formula  symmetry  case  experiment  theory  remark  result
Ne  Im-3m  -  Ne (solid, Fm-3m): band gap = 21.4 eV (single crystal)  revPBE0  -  computed band gap 15.75 eV
Pd₅Co₃  P4/mmm  -1.5% biaxial strain in the (001) plane  -  HSE06  -  magnetic moment 1.02 μB/atom
CoCuAl2  I4/mmm  -2% uniaxial strain along [110]  -  PET-OMAD-S (machine-learned potential)  -  strain energy 1.403 meV per atom; uniaxial stress σ (positive in tension) -1.943 GPa
HgMgTe₂  Aem2  -  -  TASK  -  average electron effective mass 0.19 mₑ
CuAgPdSe₄  Imma  -  -  r2SCAN  -  N(E) within ~0.4 eV of E_F 0.526 states/eV per atom
1T-VS2  P-3m1  at 1.5 GPa  -  SCAN+rVV10  -  cell volume per atom 16.5 Å^3/atom
CsCoS2  R3m  on the lattice of CsIrS2  -  PBEsol  -  direction-averaged hole mass m_h (harmonic mean) 2.157 mₑ; G_Hill 32.01 GPa; Young's modulus (Voigt–Reuss–Hill average) 77.46 GPa; second-order elastic constant C11 92.09 GPa; second-order elastic constant C12 21.65 GPa
WIrCu4  F-43m  -  -  AM05  -  N(E) within ~0.2 eV of E_F 0.596 states/eV per atom
Hg₂Sn₂SeTe₃  R-3m  -  -  MS-B86bl  -  N(E) within ~0.2 eV of E_F 0.346 states/eV per atom
CsCl-type AlIr  -  -0.75% biaxial strain in the (111) plane  -  LDA  doubtful  avg. Fermi velocity v_F 4.358 10⁵ m/s
Hf₅Sb₄  P6₃/mcm  -  -  vdW-DF3-opt2  -  E_f -0.45 eV atom⁻¹
Al₂Fe₃Mn  Cmmm  at 6 GPa  -  PBEsol  -  longest Mn–X distance (X = first-shell neighbor) 2.422 Å; ΔV/V_0 -2.679 %
Ga₂Ni₄Ir₂C  P4/mmm  -  -  MACE-MPA-0 (machine-learned potential)  -  second-order elastic constant C44 74.41 GPa; Poisson's ratio from the Hill-averaged bulk and shear moduli 0.348; polycrystalline P-wave velocity 4.841 km s⁻¹; shear sound speed (polycrystalline) 2.339 km s⁻¹; Debye temperature (elastic) 341.7 K
ZnPd₃Y₂Si₄  P-4m2  -  -  HSE06  -  B_0 131 GPa
Al₄Cu₂Ni  Cmmm  on the lattice of IrCu2Al4  -  HSE06  doubtful: the k-mesh, or the interpolation on it, may be too coarse  G_Hill 75.22 GPa; Young's modulus (Voigt–Reuss–Hill average) 181.2 GPa
TiMo2S8  P-3m1  -  -  GFN1-xTB (tight binding)  doubtful  direction-averaged hole mass m_h (harmonic mean) 1.996 mₑ
Mn₃CrMo₄  P4/mmm  +3% biaxial strain in the (001) plane  -  r2SCAN  doubtful  cell volume per atom 14.5 Å^3/atom
NaAu3ZrTe4  P-42m  -  -  r2SCAN+SOC  -  cell volume per atom 30.4 Å^3/atom
AlRuMnTi  F-43m  spins up-up-down-down  -  BLYP  -  largest local magnetic moment (spin contribution) 1.802 Bohr magnetons
Sn₃Np  Pm-3m  -  -  PBEsol  -  E_f -0.13 eV atom⁻¹
Ti₃TaP₄  C2  -  -  r2SCAN  -  N(E) within ~0.2 eV of E_F 0.879 states/eV per atom
CdPdMnTi  Pmmm  -0.75% biaxial strain in the (010) plane  -  PET-OMat-S (machine-learned potential)  doubtful: it relaxed to a cell whose proportions differ from the given one's by over 8%  cell volume per atom 15.7 Å^3/atom
Pt₃LaGe  P4mm  -  -  HSE06  -  computed band gap 0.00 eV
TaSrO₃  I4/mcm  +1.5% uniaxial strain along [110]  -  WC  -  computed band gap 0.00 eV
Si₂H₂Cl₄  P2₁/c  -  -  r2SCAN+rVV10  -  cell volume per atom 22.6 Å^3/atom
Ni₃CoRu₆  P4mm  -3.6% biaxial strain in the (001) plane  -  vdW-DF-cx  -  N(E) within ~0.2 eV of E_F 1.329 states/eV per atom; spin polarization near the Fermi level -1.77 %
CaSrSSe  R3m  -  -  B1WC  -  computed lowest direct band-gap energy E_dir 3.805 eV
Ni₂CaGeSi  P4/nmm  -  -  HSE06  -  cell volume per atom 15.5 Å^3/atom
GaInNAs  Pmm2  -  -  MS-PBEl  -  N(E) within ~0.4 eV of E_F 0.068 states/eV per atom
CuAu₃  I4/mmm  -  CuAu3 (Pm-3m): volume = 17.07 Å³/atom (diffraction)  PBEsol  -  cell volume per atom 15.7 Å^3/atom
Cu₂AgTi  Pmm2  on the lattice of CoAgCu2  -  PBEsol  doubtful  N(E) within ~0.2 eV of E_F 0.373 states/eV per atom
D019 Co₃Mo  P6₃/mmc  -  -  LDA  -  magnetic moment 0.00 μB/atom